| Formula | Space group | System | lab value | Functional | Remark | Result |
|---|---|---|---|---|---|---|
| CoAg2Cu2 | I4/mmm, #139 | biaxially strained by -1% in the (001) plane | - | PET-OMat-S (machine-learned potential) | - | volume per atom 14.0 Å³ per atom |
| Cr8Co | I4/mmm, #139 | uniaxial strain ∥ [100]: +2.4% | - | DFT (r2SCAN) | doubtful | magnetic moment per atom 0.37 μ_B/atom |
| VCrGaC | P3m1, #156 | ordering with P3m1 symmetry, 17% of pairs unlike | - | DFT (r2SCAN) | - | density 6.747 g cm⁻³; mean nearest-neighbour distance 2.146 Å; unit-cell edge length a 2.892 Å; c lattice constant 25.09 Å |
| Ca2LuAgTe4 | P2/m, #10 | - | - | DFT (r2SCAN) | - | polycrystalline transverse sound velocity 1.982 km/s; Debye temperature Θ_D from the average sound velocity 210.8 K |
| CoNiAg | P3m1, #156 | using the CoNiCu cell parameters | - | DFT (r2SCAN) | - | magnetic moment per atom 0.79 μ_B/atom |
| Ti2Pd3 | Cmcm, #63 | - | volume = 15.33 Å³/atom (diffraction) | EAM (force field) | - | volume per atom 16.3 Å³ per atom |
| Pd5Au | C2/m, #12 | - | - | DFT (PBEsol) | - | average DOS within approximately ±0.2 eV of the Fermi level 1.853 states/eV per atom |
| GaAl2N2As | P3m1, #156 | biaxially strained by -0.75% in the (10-10) plane | - | N12 | - | average DOS within approximately ±0.4 eV of the Fermi level 0.166 states/eV per atom |
| Pt3Co4Ni | Pm, #6 | - | - | SOGGA | doubtful: it includes the strain energy of another functional's geometry | enthalpy of formation -0.03 eV per atom |
| C6H10Br2HgN2S4 | P-1 | at 3 GPa | - | r2SCAN+D3(BJ) | - | hole effective mass m_h* harmonically averaged over directions 2.303 m₀ |
| WV3S4Se2Te2 | P3m1, #156 | using the WMo3S4Se2Te2 cell parameters | - | r2SCAN+D3(BJ) | - | magnetic moment per atom 0.26 μ_B/atom |
| BaV2HfO6 | P4/mmm | - | - | DFT (r2SCAN) | - | volume per atom 11.4 Å³ per atom |